Simulation summary

Formula; Space group; Case; Functional; Remark; Result; measured
BiGaCu₂Se₄; I4̄; -; PET-OMat-S (machine-learned potential); -; lowest zone-center optical phonon frequency (negative if imaginary) 43.64 1/cm; -
AuNaSe; P6₃/mmc; -; PBEsol; -; lowest zone-center optical phonon frequency (negative if imaginary) 28.85 1/cm; -
GaInPAs; P3m1; [0001] axis strained uniaxially by -3%; PET-OMat-S (machine-learned potential); -; lowest zone-center optical phonon frequency (negative if imaginary) 47.52 1/cm; -
6H-CdI₂; P3̄m1; -; PET-OMAD-S+D3(BJ) (machine-learned potential); -; lowest zone-center optical phonon frequency (negative if imaginary) 18.19 1/cm; -
Ni₂PbO₃; Cmmm; -; MACE-MPA-0 (machine-learned potential); doubtful: it relaxed to a cell whose proportions differ from the given one's by over 8%; lowest zone-center optical phonon frequency (negative if imaginary) -117.2 1/cm; -
Ti2Nb3CN4; Immm; -; PET-OMAD-S (machine-learned potential); -; lowest zone-center optical phonon frequency (negative if imaginary) 107.9 1/cm; -
CdSnO₂; -; nanosheet; r2SCAN; -; lowest zone-center optical phonon frequency (negative if imaginary) 110.0 1/cm; -
NbTe2; -; sheet; LDA; -; lowest zone-center optical phonon frequency (negative if imaginary) 107.1 1/cm; -
Ba3RuTi2O9; P4/mmm; -; SevenNet-0 (machine-learned potential); -; lowest zone-center optical phonon frequency (negative if imaginary) -209.5 1/cm; -
Nb₄Ta₄As₃P₅; Pm; -; PET-MAD-S 1.6 (machine-learned potential); -; lowest zone-center optical phonon frequency (negative if imaginary) 67.09 1/cm; -
Mg2PdZn; P4/mmm; +1% uniaxial strain along [001], other dimensions held; PBEsol; -; lowest zone-center optical phonon frequency (negative if imaginary) 95.91 1/cm; -
TaVC₂; P6̄m2; -; PBE; -; lowest zone-center optical phonon frequency (negative if imaginary) 246.7 1/cm; -
cubic HfO₂; -; pressure: 6 GPa; PBE; doubtful; lowest zone-center optical phonon frequency (negative if imaginary) 240.0 1/cm; -
SiGe; R3̄m; -; PBE; -; lowest zone-center optical phonon frequency (negative if imaginary) 76.00 1/cm; -
InCo₆AlN₂; P4/mmm; -; PET-OMat-S (machine-learned potential); -; lowest zone-center optical phonon frequency (negative if imaginary) 62.07 1/cm; -
HfMgO₃; I4/mcm; -; MACE-MPA-0 (machine-learned potential); -; lowest zone-center optical phonon frequency (negative if imaginary) -282.2 1/cm; -
BAs; -; nanosheet; r2SCAN+D3(BJ); -; lowest zone-center optical phonon frequency (negative if imaginary) 194.3 1/cm; -
Cd₂SSe; P3m1; pressure: 1 GPa; SevenNet-l3i5 (machine-learned potential); -; lowest zone-center optical phonon frequency (negative if imaginary) 36.60 1/cm; -
Cd₂AsI; -; nanosheet, lattice parameters set to Cd₂AsBr values; LDA; -; lowest zone-center optical phonon frequency (negative if imaginary) 32.74 1/cm; -
InN; -; biaxially strained by -1.2% in the (0001) plane; PBE; -; lowest zone-center optical phonon frequency (negative if imaginary) 81.38 1/cm; -
Ga₂CdS₄; Fd3̄m; -; PBEsol; -; "lowest zone-center optical phonon frequency (negative if imaginary) 67.86 1/cm; ⟨ε∞⟩ 7.922; direction-averaged n(0) 2.815; optical anisotropy Δn (ne − no) 0.000"; "Ga2CdS4 (I-4): refractive index = 2.3 (in the basal plane); Ga2CdS4 (I-4): electronic permittivity = 6.2 (along c, 300 K)"
KEuAu2As2; P-3m1; -; PET-OMat-S (machine-learned potential); -; lowest zone-center optical phonon frequency (negative if imaginary) 45.11 1/cm; -
YNbO4; P-4m2; -; r2SCAN+D3(BJ)-ATM; -; lowest zone-center optical phonon frequency (negative if imaginary) -203.9 1/cm; -
SnReSrBaO₆; P3m1; -; MACE-MPA-0 (machine-learned potential); -; lowest zone-center optical phonon frequency (negative if imaginary) -128.7 1/cm; -
InS; -; nanosheet; revPBE+D3(BJ); -; lowest zone-center optical phonon frequency (negative if imaginary) 43.21 1/cm; -
Sr2HgGa2O6; R-3m; -; MACE-MPA-0 (machine-learned potential); -; lowest zone-center optical phonon frequency (negative if imaginary) -183.9 1/cm; -
TiMnLa₂O₆; Fm3̄m; -; MACE-MPA-0 (machine-learned potential); -; lowest zone-center optical phonon frequency (negative if imaginary) -248.4 1/cm; -
AlInZn₂O₅; P6₃/mmc; +2% biaxial strain parallel to (0001), zero out-of-plane strain; r2SCAN; -; "lowest zone-center optical phonon frequency (negative if imaginary) 43.93 1/cm; ⟨ε∞⟩ 3.865; direction-averaged n(0) 1.966; optical anisotropy Δn (ne − no) -0.038"; -
HfSiSe; P4/nmm; -; r2SCAN+rVV10; -; lowest zone-center optical phonon frequency (negative if imaginary) 95.54 1/cm; -
AlBa₂SbO₆; P4/mmm; -; PBEsol; -; lowest zone-center optical phonon frequency (negative if imaginary) 109.7 1/cm; -
hexagonal CdSe; -; [0001] axis strained uniaxially by +2%; PBEsol; -; lowest zone-center optical phonon frequency (negative if imaginary) 32.14 1/cm; -
Cs₂FI; R3̄m; -; PET-MAD-S 1.6 (machine-learned potential); -; lowest zone-center optical phonon frequency (negative if imaginary) 47.50 1/cm; -